First-principles data

CuLuSi in P-6m2
functional: r2SCAN
modulus of rigidity (G): 53 GPa
E: 133 GPa

rocksalt manganese telluride in Fm-3m
functional: r²SCAN+rVV10
energy gain of the FM state over the most stable alternative spin configuration: -84.7 meV per magnetic atom

S3O4Cl4 in P1
functional: r²SCAN+D3
net spin moment: 0.0 μ_B/atom

Ni3Ca2F15 in P1
functional: r²SCAN+U
density: 3.63 g/cm3

TaMn2N3 in Cc
functional: r2SCAN
calculated band-gap energy: 1.4 eV

RuInCa2O6 in C2/m
functional: r2SCAN
ΔEf: -2.2 eV atom⁻¹

Mn7Br13 in P1
functional: r²SCAN+U+rVV10
ΔEf: -1.1 eV atom⁻¹

Pd5SmAs in P4/mmm
functional: PBE
remark: 4f moments left out
net spin moment: 0.0 μ_B/atom

Ni4CaSi2 in P42/mnm
functional: r2SCAN
calculated band-gap energy: 0.0 eV

WMnHgBr7 in C2
functional: r²SCAN+U+rVV10
ΔEf: -0.7 eV atom⁻¹

Os2Si in I4/mmm
functional: PBE
calculated band-gap energy: 0.0 eV

IrCo3Fe4 in Im-3m
functional: r2SCAN
density: 10.12 g/cm3
energy relative to competing phases: 19 meV atom⁻¹
energy of cohesion: 5.19 eV atom⁻¹
electronic density of states at the Fermi level N(EF): 0.50 per eV per atom

Cs2PtPo2 in Cmc21, no spin
functional: r²SCAN+rVV10
density: 7.06 g/cm3
energy of cohesion: 3.28 eV atom⁻¹

ReNaGe4 in I4/mcm
functional: r2SCAN
density: 6.68 g/cm3
energy relative to competing phases: 137 meV atom⁻¹
energy of cohesion: 3.96 eV atom⁻¹
electronic density of states at the Fermi level N(EF): 0.24 per eV per atom

FeCoF6 in P-1
functional: r²SCAN+U
ΔEf: -2.4 eV atom⁻¹

delafossite AgCrO2 in R-3m
functional: r²SCAN+U
atomic volume: 12 Å³/atom
experiment: volume = 11.90 Å³/atom (diffraction)